Simulation summary

ε-Bi2O3 [Pccn]; r²SCAN; E$_{form}$: -1.3 eV atom⁻¹; vs measured: Bi2O3 (P21/c): formation enthalpy = -137.8 kcal/mol
AlPO$_{4}$ (ATO, 345 K, 1 bar); PBE-D3(BJ); E − E$_{quartz}$: 8.06 kJ/mol per T
NaTh$_{3}$As$_{4}$ [R$\bar{3}$m, No. 166]; r²SCAN; crystal density: 7.59 g/cm³; atomization energy per atom: 5.17 eV atom⁻¹; total density of states (TDOS) at E$_{F}$: 0.281 per eV per atom
CsRb3F4 [Pm-3m]; HSE06; calculated band gap E$_{g}$: 7.1 eV
(11$\bar{2}$0) ThCu$_{2}$Sn surface [P6$_{3}$/mmc, No. 194]; PET-MAD; non-dissociative CH$_{4}$ adsorption energy for structures optimised and evaluated with a machine-learning interatomic potential: -0.38 eV; MLIP energy of adjacent coadsorbed CH$_{4}$ fragments (MLIP-relaxed structures): -0.44 eV
HfO2: monoclinic HfO2 with 1 Ag, 1 F and 1 H added, in charge state +2, structure 614fd1; PBEsol; net change in energy since the start: -0.20 eV
F2 I2 Th1 [R-3m, #166]; r2SCAN+rVV10; cell volume per atom: 29 Å³ per atom
ordered Na$_{0.2}$Li$_{0.8}$H [I4/m, No. 87]; r²SCAN; net magnetic moment μ: 0.0 μB/atom
PuMg$_{2}$Ni$_{2}$ [Pmmn, No. 59]; r²SCAN; E$_{form}$: -0.1 eV atom⁻¹
TlSnCl$_{5}$ [C2/m, No. 12]; r2SCAN+rVV10; calculated band gap E$_{g}$: 2.8 eV
TiNF [R$\bar{3}$m, No. 166]; HSE06; calculated smallest direct gap: 3.12 eV
CsCl-type SrTe [Pm$\bar{3}$m, No. 221]; r2SCAN+rVV10; calculated band gap E$_{g}$: 0.8 eV; vs measured: SrTe (Fm-3m): smallest direct gap = 3.6 eV (optical spectroscopy)
(110) LaAuAl$_{3}$ surface [I4mm, No. 107]; GGA-PBE; workfunction: 3.8 eV
Ag$_{5}$Ga$_{5}$Te$_{6}$S$_{4}$ [P2, No. 3]; r2SCAN+rVV10; crystal density: 5.64 g/cm³; E$_{hull}$ (compound itself excluded from the hull): 37 meV per atom; atomization energy per atom: 3.31 eV atom⁻¹
NiCuZn [P4mm, No. 99]; r²SCAN; net magnetic moment μ: 0.0 μB/atom
ScNbO$_{4}$ [P2$_{1}$/c, No. 14], spin-restricted; r²SCAN; cell volume per atom: 12 Å³ per atom